DFT results

WC predicts that ordered Ba0.5Sr0.5TiO3 [No. 225] has a CBM effective mass of 0.60 m_e.
Experiment gives MoO2 (P42/mnm) a = 4.847, c = 2.814 Å (diffraction). Experiment gives MoO2 (P21/c) a density of 6.534 g/cm³. DFT (PBEsol) gives tetragonal molybdenum(IV) oxide a calculated density of 6.295 g/cm3, a mean nearest-neighbour distance of 1.992 Å, a cell parameter a of 4.620 Å, a cell parameter along the c axis of 3.162 Å and a mean distance d_avg of the 6 nearest atoms from the Mo site of 2.018 Å.
DFT (PBEsol) predicts that WAs2 (tungsten diarsenide) [No. 139] has a DOS within ~0.2 eV of E_F of 0.641 states/eV per atom and a mean Fermi speed of 5.755 10⁵ m/s.
Experiment gives unstrained Si3N4 (γ, spinel, Fd-3m) a band gap of 5.05 eV. PBE+D3 gives beta-trisilicon tetranitride [No. 176] ((10-10) biaxial strain, ε_∥ = +1%, ε_⊥ = 0) a computed minimum direct energy gap of 4.347 eV.
DFT (PBEsol) gives ordered Mg0.25Zn0.75O [No. 9] a V/N of 11.9 A^3/atom.
DFT (PBE) predicts that CaMnO3 (calcium manganese oxide) [No. 140] (remark: doubtful) has a harmonic mean of the directional hole effective masses of 2.687 m_e.
SevenNet-0+D3(BJ) (machine-learned potential) predicts that ordered SrHf0.5Ti0.5O3 [No. 225] (uniaxial strain ∥ [001]: -2.4%) has an E(ε) − E(0) of 7.189 meV atom⁻¹ and a uniaxial stress σ (positive in tension) of -7.669 GPa.
DFT (PBE) predicts that TaWN2 [No. 25] has a DOS within ~0.4 eV of E_F of 0.401 states/eV per atom.
When Ir (Fm-3m) is measured, the bulk modulus is 371 GPa (polycrystal, 298 K). PET-MAD-S 1.6 (machine-learned potential) predicts that Ir (iridium) has a compression modulus of 273 GPa.
DFT (PBEsol) gives ordered LiTa0.5Nb0.5S3 [No. 146] a V/N of 18.6 A^3/atom.
vdW-DF-C09 predicts that ordered Mg0.5Cd0.5S [No. 156] has a lowest optical phonon frequency at Γ (imaginary shown as negative) of 61.22 cm^-1.
DFT (r2SCAN) predicts that SnPbZrNbO6 [Imm2] has a cell parameter a of 5.791 Å, a cell parameter along the b axis of 5.817 Å, a cell parameter along the c axis of 8.396 Å, a calculated density of 7.117 g/cm3, a mean nearest-neighbour distance of 2.078 Å and a shortest Sn nearest-neighbour distance of 2.380 Å.